We ran PBE on AuAgGa6 (No. 166) and found that its E_form is -0.01 eV atom⁻¹.

When Na2TaNbO6 (R-3) (-2% uniaxial strain along [0001]) is calculated with PBE (remark: doubtful), the hole conductivity effective mass (directional harmonic mean) is 3.199 m_e.

When ScLuTi2O6 (No. 164) is calculated with PBE, the volume is 12.1 A^3/atom.

We ran PBEsol on Hf5Zr2C7 (No. 12) (under biaxial strain of -1% in the (100) plane) and found that its N(E) within ~0.4 eV of EF is 0.149 states/eV per atom, its energy difference ΔE with respect to the unstrained lattice is 4.270 meV/atom and its mean in-plane normal stress in the tension-positive convention is -5.584 GPa.

We ran LDA on a sheet of TiSnSe4 (+1.2% biaxial strain in its plane) (remark: doubtful) and found that its N(E) within ~0.2 eV of EF is 0.213 states/eV per atom.

When Cu2GaInSe4 (No. 82) is calculated with r2SCAN, the calculated VBM–CBM gap is 0.33 eV.

When Pt2SiGe (Pmc21) (+1% biaxial strain in the (001) plane) is calculated with PBE, the calculated VBM–CBM gap is 0.00 eV.

When KGdIr2S6 (No. 123) is calculated with r2SCAN, the N(E) within ~0.2 eV of EF is 0.768 states/eV per atom and the near-EF spin polarization is 2.76 %.

When GeSc2SeTe3 (Imm2) is calculated with LDA, the E_form is -0.91 eV atom⁻¹.

When AlPO4 (No. 82) (-1.2% [110] uniaxial strain) is calculated with PBEsol, the lattice parameter c is 7.440 angstrom, the ρ is 2.163 g/cm³, the mean nearest-neighbour distance is 1.568 angstrom, the shortest center-to-vertex distance in the O coordination polyhedron is 1.533 angstrom, the d_max from O to its first coordination shell is 1.534 angstrom and the mean transverse strain ε_trans is 0.071 %. In experiments on unstrained AlPO4 (berlinite, P3121), the density is 2.64 g/cm³ (natural crystal).

When 2H-SnS2 (under biaxial strain of +3% in the (0001) plane) is calculated with PBE+D3(BJ), the lowest zone-center optical phonon frequency (negative if imaginary) is 188.3 cm⁻¹.

We ran TPSS on rock-salt ScN (Fm-3m) (-3.6% uniaxial strain along [110], other dimensions held) and found that its N(E) within ~0.2 eV of EF is 0.026 states/eV per atom.

When Si3GeSn2 (No. 119) is calculated with HSE06@PBE, the calculated VBM–CBM gap is 0.81 eV.

We ran PBE on Y2ScInN4 (No. 66) and found that its calculated VBM–CBM gap is 0.81 eV.

When LiSbTe2 (P4/mmm) is calculated with PET-OMat-S (machine-learned potential), the energy relative to the R-3m ordering is 53.54 meV/atom.

We ran rev-vdW-DF2 on β-SnS (No. 63) and found that its d_max from S to its first coordination shell is 2.907 angstrom.

We ran LDA on orthorhombic perovskite LaInO3 and found that its calculated VBM–CBM gap is 2.58 eV.

We ran AM05 on Ag3Al (No. 225) and found that its N(E) within ~0.2 eV of EF is 0.263 states/eV per atom and its mean magnitude of the group velocity on the Fermi surface is 13.44 10⁵ m/s.

When In2Ga2Se3Te (P3m1) (-2.4% biaxial strain in the (0001) plane, other dimensions held) is calculated with PET-MAD-S 1.6+D3(BJ) (machine-learned potential), the energy difference ΔE with respect to the unstrained lattice is 10.60 meV/atom and the mean in-plane normal stress in the tension-positive convention is -2.625 GPa.

We ran PBEsol on ordered Zr0.5Ti0.5N (No. 12) (-3% [001] uniaxial strain) and found that its volume is 10.5 A^3/atom.

When SiC (No. 8) (+0.8% [010] uniaxial strain) is calculated with PBE, the volume is 11.1 A^3/atom. Experiment gives unstrained SiC (24-layer polytype, R3m) a volume of 10.37 Å³/atom (diffraction).

When TaWSe4 (No. 187) (biaxially strained by +1.5% in the (0001) plane, cell otherwise fixed) is calculated with LDA, the N(E) within ~0.2 eV of EF is 0.429 states/eV per atom.

We ran GW (G0W0@PBEsol) on α-quartz SiO2 (No. 154) (+3% [1-100] uniaxial strain) and found that its calculated lowest direct band-gap energy E_dir is 9.082 eV. As measured, unstrained SiO2 (P42/mnm) has an optical gap of 8.75 eV (single crystal, 290 K, optical absorption threshold).

When TaNbMo2C2 (No. 156) is calculated with PBEsol, the ρλ along the c-axis is 10.44 10⁻¹⁶ Ω m².